First-principles data

- AuInSe2 (R-3m), temperature: 300: Boltzmann equation in r²SCAN κl,avg at T = 300 K (r²SCAN) 3.98 W m-1 K-1, lattice contribution to the thermal conductivity along the least conducting axis at 300 K, calculated by solving the BTE with the r²SCAN functional 2.92 W m-1 K-1, κL anisotropy (max/min) at 300 K from the r²SCAN phonon BTE 2.09, average phonon broadening relative to mode frequency at 300 K from the BTE with the r2SCAN functional 3.08 %, wave-like tunneling fraction of the lattice thermal conductivity at 300 K from the Boltzmann transport equation with r2SCAN 2.82 %
- (011) LiGaO2 surface (Pna21): r2SCAN meta-GGA γ_surf 1.46 J/m^2
- MoGeAs (C2/m): r2SCAN meta-GGA V/N 16.9 A^3/atom
- YAlC (Cmcm): r2SCAN meta-GGA ΔEf -0.33 eV atom⁻¹
- UNi2Si2 (I4/mmm): r2SCAN meta-GGA density 9.15 g cm⁻³, energy above the lowest-energy combination of other phases -87 meV per atom, crystal binding energy relative to isolated atoms 5.52 eV atom⁻¹, DOS at EF 0.56 per eV per atom
- beta-TaON: HSE06 hybrid DFT ΔEf -2.03 eV atom⁻¹
- YScSiO5 (C2/c): r2SCAN meta-GGA ΔEf -3.62 eV atom⁻¹
- ScInSe3 (Cmc21): r²SCAN+rVV10 V/N 26.6 A^3/atom
- AlHf3N4 (Pm-3m): r2SCAN meta-GGA total magnetic moment per atom 0.00 Bohr magnetons per atom
- CuSc5S8 (F-43m): r²SCAN, of the electrons alone, at long wavelengths optical birefringence 0.000, n 2.704
- Mo2MnB2 (P4/mbm): r2SCAN meta-GGA ΔEf -0.50 eV atom⁻¹
- Sr2CaWO6 (P21/c): evGW0 calculated energy band gap 5.56 eV [expt.: optical gap 3.6 eV (at room temperature, from the onset of optical absorption)]
- Mn3OF5 (C2/m): r2SCAN meta-GGA total magnetic moment per atom 0.00 Bohr magnetons per atom
- CrCo3 (P-6m2): r2SCAN meta-GGA calculated energy band gap 0.00 eV
- Ag2CdGeS4 (Pna21): G0W0@r²SCAN electron complexity factor (G0W0) 0.9, G0W0 electron effective mass along the lightest direction 0.17 mₑ, maximum eigenvalue of the G0W0 electron effective mass tensor 0.19 mₑ, assured Fermi surface complexity factor for electrons from G0W0 0.9, assured DOS mass md* for electrons from G₀W₀ 0.17 mₑ
- InAl2N3 (Cmc21): HSE06 hybrid DFT ΔEf -0.97 eV atom⁻¹